With DFT (PBE), we obtain for orthorhombic TaNbAsP (Imm2, #44) (uniaxially strained by +2% along [100]) a unit-cell edge length a of 3.443 Å, a cell parameter along the b axis of 3.408 Å, a lattice parameter c of 11.53 Å, a crystal density of 9.321 g/cm^3, an average nearest-neighbor distance of 2.573 Å and a smallest first-neighbour distance of tantalum of 2.579 Å. Calculations on tetragonal Cs2CuF4 (I4/mmm, #139) with DFT (PBEsol) yield a unit-cell edge length a of 4.268 Å, a lattice parameter c of 14.18 Å, a crystal density of 5.210 g/cm^3 and an average nearest-neighbor distance of 2.287 Å. As measured, it has a = 4.408, c = 14.03 Å (K2NiF4 type). With DFT (PBEsol), we obtain for CuAu-ordered Ga0.5Al0.5N (P-4m2, #115) (uniaxially strained by -2% along [001]) a unit-cell edge length a of 3.165 Å, a lattice parameter c of 4.336 Å, a crystal density of 4.769 g/cm^3, an average nearest-neighbor distance of 1.905 Å, a smallest first-neighbour distance of nitrogen of 1.892 Å and a d_max from N to its first coordination shell of 1.945 Å. Calculations on monoclinic Cd5ZnS5Se (P2, #3) (uniaxially strained by +1.5% along [001]) with DFT (r2SCAN) yield a unit-cell edge length a of 5.812 Å, a cell parameter along the b axis of 5.799 Å, a lattice parameter c of 9.361 Å, a crystal density of 4.806 g/cm^3, an average nearest-neighbor distance of 2.476 Å and a smallest first-neighbour distance of zinc of 2.357 Å. With DFT (PBEsol), we obtain for tetragonal BaSrMo2O6 (P4/mmm, #123) (-1.2% biaxial strain parallel to (001)) a unit-cell edge length a of 3.940 Å, a lattice parameter c of 8.020 Å, a crystal density of 6.838 g/cm^3, an average nearest-neighbor distance of 2.139 Å, a smallest first-neighbour distance of molybdenum of 1.970 Å and a d_max from Mo to its first coordination shell of 2.036 Å. Calculations on TiWO5 (Amm2) with DFT (PBEsol) yield a unit-cell edge length a of 3.760 Å, a cell parameter along the b axis of 3.801 Å, a lattice parameter c of 12.67 Å, a crystal density of 5.715 g/cm^3 and an average nearest-neighbor distance of 1.884 Å. With DFT (PBEsol), we obtain for a freestanding sheet of PdTa2S5Se a unit-cell edge length a of 3.248 Å, a cell parameter along the b axis of 18.13 Å, an average nearest-neighbor distance of 2.404 Å, a thickness t measured between outermost atomic centres of 3.599 Å, a smallest first-neighbour distance of palladium of 2.321 Å and a d_max from Pd to its first coordination shell of 2.441 Å. With DFT (r2SCAN), we obtain for tetragonal LaCo2B2 (I4/mmm, #139) (+0.8% biaxial strain parallel to (001)) a unit-cell edge length a of 3.612 Å, a lattice parameter c of 10.19 Å, a crystal density of 6.955 g/cm^3, an average nearest-neighbor distance of 2.204 Å, a smallest first-neighbour distance of lanthanum of 3.082 Å and a d_max from La to its first coordination shell of 3.612 Å. Experiment gives unstrained LaCo2B2 (I4/mmm) a = 3.61, c = 10.2 Å (polycrystal, powder X-ray diffraction). With DFT (r2SCAN), we obtain for macedonite (lead titanate) (pressure: 16 GPa) a unit-cell edge length a of 3.842 Å, a lattice parameter c of 3.871 Å, a crystal density of 8.809 g/cm^3, an average nearest-neighbor distance of 2.028 Å, a smallest first-neighbour distance of oxygen of 1.845 Å and a d_max from O to its first coordination shell of 1.926 Å. In the lab, PbTiO3 (P4mm) at ambient pressure shows a density of 7.96 g/cm³. In the lab, PbTiO3 (tetragonal, P4mm) at ambient pressure shows a = 3.904, c = 4.151 Å. Calculations on monoclinic Hf3Zr3N4O6 (Cm, #8) with DFT (r2SCAN) yield a unit-cell edge length a of 10.48 Å, a cell parameter along the b axis of 4.045 Å, a lattice parameter c of 10.60 Å, a crystal density of 7.104 g/cm^3, an average nearest-neighbor distance of 2.075 Å and an angle between the a and c axes of the conventional cell of 90.14 °. With DFT (PBEsol), we obtain for orthorhombic FeCoNi (Imm2, #44) (uniaxially strained by +2% along [100]) a unit-cell edge length a of 2.491 Å, a cell parameter along the b axis of 3.464 Å, a lattice parameter c of 7.461 Å, a crystal density of 8.949 g/cm^3, an average nearest-neighbor distance of 2.465 Å and a smallest first-neighbour distance of cobalt of 2.465 Å. With PBE+U, we obtain for tetragonal BaNd2Mn2O7 (I4/mmm, #139) a unit-cell edge length a of 3.962 Å and a lattice parameter c of 20.56 Å. With DFT (PBEsol), we obtain for tetragonal Ca4BiAs (I4mm, #107) (pressure: 1.5 GPa) a unit-cell edge length a of 4.581 Å, a lattice parameter c of 16.16 Å, a crystal density of 4.349 g/cm^3, an average nearest-neighbor distance of 3.041 Å, a smallest first-neighbour distance of calcium of 2.979 Å and a d_max from Ca to its first coordination shell of 3.818 Å. Calculations on Sc2MnFeO6 (R3) with DFT (PBE) yield a unit-cell edge length a of 5.195 Å, a lattice parameter c of 13.99 Å, a crystal density of 4.519 g/cm^3 and an average nearest-neighbor distance of 1.989 Å. Calculations on FeNi (Pm-3m) with DFT (PBEsol) yield a unit-cell edge length a of 2.807 Å, a crystal density of 8.604 g/cm^3, an average nearest-neighbor distance of 2.431 Å and a smallest separation between any nickel atom and another atom of 2.431 Å. As measured, FeNi (tetrataenite, P4/mmm) has a density of 8.28 g/cm³. With DFT (PBEsol), we obtain for NaZn2Ge2 (I4/mmm) a unit-cell edge length a of 4.173 Å, a lattice parameter c of 10.71 Å, a crystal density of 5.323 g/cm^3, an average nearest-neighbor distance of 2.638 Å, a smallest first-neighbour distance of sodium of 3.196 Å and a d_max from Na to its first coordination shell of 3.395 Å.